Computed values

Calculations on Al₂Cu₃Co₃ (R3̄m, no. 166) with DFT (PBE) yield a net spin moment of 0.4 μB per atom.
Experimentally, GeO2 (P42/mnm) has a band gap of 4.68 eV (rutile, 10 K, optical absorption). Calculations on rutile germania (started as rutile) with PBE+D3(BJ) yield a calculated E_g of 1.2 eV.
With DFT (PBEsol), we obtain for ZrSi₃C₄ (P3m1, no. 156) a hole effective mass m_h* harmonically averaged over directions of 0.213 m₀.
With PBE+U, we obtain for Mn₄CoMgO₈ (F222, no. 22) a net spin moment of 0.2 μB per atom.
Experiment gives Zn5Y (P6/mmm) a volume of 17.00 Å³/atom (diffraction). Calculations on Zn₅Y (P6/mmm, no. 191) with MACE-MPA-0 (machine-learned potential) yield a mean atomic volume of 17 Å³ per atom.
Calculations on Mg2Cd2Se3Te (P3m1) with DFT-LDA yield a hole effective mass m_h* harmonically averaged over directions of 0.358 m₀, a VRH shear modulus G of 14.14 GPa, a Young's modulus (Voigt–Reuss–Hill average) of 38.76 GPa, an elastic stiffness coefficient c11 of 70.40 GPa and an elastic stiffness coefficient c12 of 42.78 GPa.
Calculations on a 2D form of GeSb₂S₄ with DFT (PBEsol) (remark: doubtful) yield an E_vac − E_CBM of 5.8 eV.
Calculations on MnCuSb (I4̄m2, no. 119) with MACE-MPA-0 (machine-learned potential) yield a mean atomic volume of 19 Å³ per atom.
Calculations on Si7C4Ge3 (R3m) (at 3 GPa) with DFT (PBEsol) yield a mean atomic volume of 14 Å³ per atom.
With DFT (PBE), we obtain for ZrRbCsF₆ (P3̄m1, no. 164) (+0.75% uniaxial strain along [1-100]) (remark: doubtful) a conduction-band effective mass of 3.71 m₀.
Calculations on Ru4GeSi3 (R3) with DFT (PBEsol) yield an elastic stiffness coefficient c33 of 396.2 GPa, an elastic stiffness coefficient c44 of 95.82 GPa, a Poisson's ratio (Voigt–Reuss–Hill average) of 0.296, an aggregate compressional wave velocity V_P of 6.391 km/s, a transverse wave speed c_T in a polycrystalline solid of 3.443 km/s and an elastic Debye temperature θ_D of 483.9 K.
With r2SCAN+rVV10, we obtain for a 2D form of WTe₂ (tungsten telluride) (+1.6% uniaxial strain in its plane, at right angles to a shortest lattice vector, other dimensions held) a calculated E_g of 1.1 eV.
With PET-MAD-S 1.6+D3(BJ) (machine-learned potential), we obtain for TaO₂Cl (tantalum dioxychloride) (P4₂/mmc, no. 131) (at 4.5 GPa) a mean atomic volume of 18 Å³ per atom.
Calculations on HfTiC2 (R-3m) with MS2 (remark: doubtful: it includes the strain energy of another functional's geometry) yield an E_form of -0.9 eV atom⁻¹.
Calculations on Na₄Br₃Cl (Pm3̄m, no. 221) (+2% biaxial strain in the (001) plane) with DFT-LDA yield a hole effective mass m_h* harmonically averaged over directions of 0.937 m₀, a strain energy E_s of 3.343 meV atom⁻¹ and an avg. in-plane stress (+ = tension) of 1.165 GPa.
Calculations on SbNbS₄ (I4̄, no. 82) with r2SCAN+D3(BJ) yield a conduction-band effective mass of 0.83 m₀.
With DFT-LDA, we obtain for ZrHfSn₂O₆ (P4/mmm, no. 123) an E_form of -2.9 eV atom⁻¹.
Calculations on Mg2NiCd2Zn (F222) (-1% uniaxial strain along [100]) with r2SCAN meta-GGA yield a cell length a of 5.296 Å, a lattice constant b of 8.705 Å, a lattice parameter c of 18.45 Å, a mass density of 6.208 g cm⁻³, a mean distance to the closest neighbouring atom of 2.641 Å and a smallest first-neighbour distance of cadmium of 2.693 Å.
Calculations on a 2D form of Sn₂PbBaF₈ (-1.5% biaxial strain in its plane) with PBE+D3(BJ) yield a calculated smallest direct gap of 4.362 eV.
With rev-vdW-DF2, we obtain for CuSb₄AlTe₈ (C2/m, no. 12) a mean atomic volume of 30 Å³ per atom.
With r2SCAN meta-GGA, we obtain for ScGa2AlN4 (P3m1) (+3.6% biaxial strain in the (0001) plane) a calculated E_g of 2.3 eV.
Calculations on anti-Ruddlesden-Popper Sr₄Sb₂O (I4/mmm, no. 139) with DFT (PBEsol) (remark: doubtful) yield an ε_∞ (isotropic average) of 9.672 and a n_∞ (orientational average) of 3.110.
With DFT (PBE), we obtain for PtPdGeSi (Pm, no. 6) (-1.2% uniaxial strain along [001]) a mean atomic volume of 16 Å³ per atom.
Calculations on W₂HfN₃ (P3̄m1, no. 164) with PET-OMAD-S (machine-learned potential) (remark: without LO-TO splitting) yield a top zone-centre optical mode of 627 1/cm.